A two-dimensional (2D) nanosheet of In2Te5 (diindium pentatelluride) (No. 36) (layer count 1) was studied in r²SCAN+D4, where its calculated minimum direct band gap equals 1.579 eV.
GaInBP3 (No. 156) was studied in PW91, where its calculated minimum direct band gap equals 0.263 eV.
Within optB88-vdW, TiHf2Se6 (No. 12) (remark: doubtful: the gap is so narrow that the bands may be crossed or inverted) is found to have a calculated minimum direct band gap of 0.076 eV.
Within HSE06@PBE, gamma-aluminum trihydride is found to have a calculated minimum direct band gap of 4.423 eV. In experiments on AlH3 (R-3c), the optical gap is 3.72 eV (powder, UV-vis diffuse reflectance absorption edge).
The (10-10) surface plane of PbSi5C6 (No. 157) (9.6 Å slab) was studied in DFT (PBEsol), where its calculated minimum direct band gap equals 1.948 eV.
Within HSE06@PBE, the (010) surface of Ca2PbO4 (Pbam) (9.7 Å film) is found to have a calculated minimum direct band gap of 3.186 eV.
Within hybrid DFT (HSE06), Al3P2As (No. 44) is found to have a calculated minimum direct band gap of 2.291 eV.
Within HSE06@PBE, the (001) surface plane of cotunnite-type plumbous fluoride (15.3 Å slab) is found to have a calculated minimum direct band gap of 5.862 eV. In the lab, bulk PbF2 (CaF2 type, Fm-3m) shows a band gap of 5.0 eV (approximate).